DFT results

Crystal	Space group	System	Functional	Remark	Result	lab value
CrRh5	Cmmm	-	PET-OMat-S (machine-learned potential)	without LO-TO splitting	top zone-centre optical mode 252 1/cm	-
Hg2SSe	P63mc	-	GGA-PBEsol	-	shear modulus (VRH average) 14.76 GPa; E$_{VRH}$ 40.65 GPa; second-order elastic constant C$_{11}$ 75.80 GPa; second-order elastic constant C$_{12}$ 48.46 GPa; second-order elastic constant C$_{13}$ 39.76 GPa; second-order elastic constant C$_{33}$ 87.61 GPa	-
Ag$_2$CdGeSe$_2$Te$_2$	C2	-	BLYP	-	enthalpy of formation -0.30 eV/atom	-
PdAuSn	F-43m	-	SevenNet-0 (machine-learned potential)	doubtful: the cell is unstable against strain in DFT	second-order elastic constant C$_{11}$ 61.71 GPa; second-order elastic constant C$_{12}$ 94.33 GPa; second-order elastic constant C$_{44}$ -26.74 GPa	-
KNa2AuS2	Pnnm	-	N12	-	compression modulus 20 GPa	-
MgN$_2$Zn$_2$	P$\bar{3}$m1	(0001) plane strained biaxially by +1%	PET-OMat-S+D3(BJ) (machine-learned potential)	-	cell volume per atom 11.0 Å^3/atom	-
MgSe	P4$_2$/mnm	(100) plane strained biaxially by +0.8%	GW (G0W0 from HSE06)	-	theoretical direct band gap 4.537 eV	unstrained MgSe (zinc blende, F-43m): band gap 4.05 eV (300 K)
K2HgBrCl3	Cm	-	GGA-PBEsol	-	shear modulus (VRH average) 7.74 GPa; E$_{VRH}$ 20.13 GPa; maximum zone-centre phonon frequency ω$_{max}$ of the modelled cell 253.4 1/cm; Poisson's ratio (Hill) 0.300; polycrystalline longitudinal elastic wave velocity v$_l$ 2.692 km/s; aggregate shear-wave velocity V$_S$ 1.440 km/s	-
AgAuIn$_2$	P$\bar{3}$m1	-	r²SCAN	-	bulk resistivity × MFP, basal plane 8.921 10⁻¹⁶ Ω m²	-
BaNi$_2$O$_7$Pb$_2$	I4/mmm	-	AM05	not the ground state	DOS within ~0.4 eV of E$_F$ 0.467 states/eV per atom; spin polarization near the Fermi level -13.89 %; largest local spin magnetic moment μ$_{spin}$ 1.304 Bohr magnetons	-
CdNa$_2$Se$_4$Si	I$\bar{4}$2m	-	MACE-MPA-0 (machine-learned potential)	-	second-order elastic constant C$_{44}$ 1.10 GPa; Poisson's ratio (Hill) 0.403; polycrystalline longitudinal elastic wave velocity v$_l$ 2.817 km/s; aggregate shear-wave velocity V$_S$ 1.134 km/s; θ$_D$ from the mean sound velocity 130.8 K	-
Cd6S3Se2Te	P3m1	-	r²SCAN	-	enthalpy of formation -0.74 eV/atom	-
La$_2$MgO$_6$Si	I4/m	-	r²SCAN	-	static k value 25.0	-
Ag$_2$Se$_3$Si	P2$_1$/c	[010] axis strained uniaxially by -1.2%	r2SCAN50	-	theoretical direct band gap 4.448 eV	-
NiSrZn$_2$	R3m	-	LAK	doubtful: it includes the strain energy of another functional's geometry	enthalpy of formation -0.18 eV/atom	-
Au$_5$Fe	Cmmm	-	HSE	-	magnetic moment 0.62 μB/atom	-
Ge$_2$PbSi$_8$Sn	P1	(010) plane strained biaxially by -1.2%	GGA-PBEsol	-	softest optical mode frequency at q = 0 (negative if unstable) 51.92 1/cm	-
AgGa$_5$Te$_8$	P$\bar{4}$2m	-	PET-OMat-S (machine-learned potential)	-	compression modulus 27 GPa	-
In$_2$LuN$_6$Sc$_3$	P3m1	-	GGA-PBEsol	-	theoretical direct band gap 0.908 eV	-
GaAl3N4	P-43m	+0.75% biaxial strain in the (111) plane	B3LYP	-	theoretical bandgap energy 5.20 eV	GaAl3N4 (alloy, P63mc): band gap 5.2 eV (film, doped, 295 K, photoluminescence)
Mo$_2$Nb	Cmcm	-	HISS	-	cell volume per atom 16.1 Å^3/atom	-
NbV4Ge	Cmmm	-	OFR2	doubtful: it includes the strain energy of another functional's geometry	E$_{mix}$ (ref. V$_5$Ge and Nb$_5$Ge, both Cmmm) 52.75 meV per atom	-
Ca$_4$GeSi$_3$Zn$_4$	Imm2	-	r²SCAN	-	average distance from Ge to its 3 nearest neighbors 2.451 Å	-
IrMnRhW	I$\bar{4}$m2	-	PET-OMat-S (machine-learned potential)	not the ground state; without LO-TO splitting	top zone-centre optical mode 227 1/cm	-